Sc2V2GeSi [P4mm, #99], +2% [100] uniaxial strain; PBE; magnetic moment: 0.13 μB per atom
MoB4 (molybdenum tetraboride) [Immm, #71], under biaxial strain of +2% in the (001) plane, other dimensions fixed; PET-MAD-S 1.6 (machine-learned potential); energy relative to the unstrained cell: 12.99 meV/atom; mean in-plane stress, positive in tension: 11.81 GPa
51R-carborundum [R3m, #160]; PBE; theoretical smallest direct gap: 3.091 eV; vs measured: SiC (cubic, F-43m): smallest direct gap 6.0 eV (300 K)
rock-salt potassium bromide [Fm-3m, #225]; PBEsol; static dielectric constant: 5.2; vs measured: static permittivity 4.9
BaPd2PSb [P4mm, #99]; rVV10; formation energy: -0.70 eV per atom
BAs (boron monoarsenide) [P63/mmc, #194], -1.5% equibiaxial strain in (0001); rev-vdW-DF2; lowest optical phonon at the zone centre (negative if imaginary): 24.92 cm⁻¹
Mn3NiF8 [P-42m, #111]; PBEsol; largest spin moment on one atom: 4.413 μB
SrTi3O6 [R32, #155]; PBEsol; volume: 11.1 Å³ per atom
GeSi7C8 [Pm]; GFN1-xTB (tight binding); electron effective mass: 0.55 electron masses
CaGa2 [P63/mmc, #194], under 1 GPa pressure; r2SCAN; volume: 20.6 Å³ per atom
Ti2P2As3Cl3 [Cm, #8]; LDA; lowest optical phonon at the zone centre (negative if imaginary): -46.36 cm⁻¹
LuInGa2O6 [R3, #146]; PBEsol; volume: 11.3 Å³ per atom
D023-ZrGa3 [I4/mmm]; TPSS; density of states within about 0.2 eV of the Fermi level: 0.237 states/eV per atom
NaYC2O6 [C2], +1.6% uniaxial strain along [100], other dimensions held; PBE; hole mass (harmonic mean over directions): 3.836 m_e; energy relative to the unstrained cell: 0.676 meV/atom; uniaxial stress, positive in tension: 1.480 GPa
GeScSbSe2Te2 [I-4m2], -2.4% uniaxial strain along [001]; r2SCAN; volume: 27.5 Å³ per atom
WReO6 [Cmmm, #65]; revTPSS; density of states within about 0.4 eV of the Fermi level: 0.211 states/eV per atom